Simulation summary

ordered W0.5Mo0.5Te2, substitutional Sc impurity at the Mo site in a sheet, sublattice concentration 1/6 / DFT (PBE) / electronic density of states near the Fermi level (within about 0.4 eV): 0.335 states/eV per atom
barium manganese arsenide (BaMn2As2) (space group #139) / DFT (PBE) (remark: not the ground state) / electronic density of states near the Fermi level (within about 0.4 eV): 0.723 states/eV per atom / electron spin polarization in an energy window around E_F: -19.02 % / highest spin magnetic moment among all atomic sites: 2.089 Bohr magnetons; vs experimental value: ordered moment 3.9 μB (ThCr2Si2 type, for Mn)
Hf2ZrC2N (space group #12) / DFT (PBEsol) / electronic density of states near the Fermi level (within about 0.4 eV): 0.207 states/eV per atom / energy relative to the composition-weighted average of Hf2ZrN3 and Hf2ZrC3 in their C2/m forms: -54.20 meV atom⁻¹
Ga4NAs3 (space group #8), substitutional Ge impurity at the As site (site 2 of 3), doped with 16.7% germanium / DFT-LDA / electronic density of states near the Fermi level (within about 0.4 eV): 0.152 states/eV per atom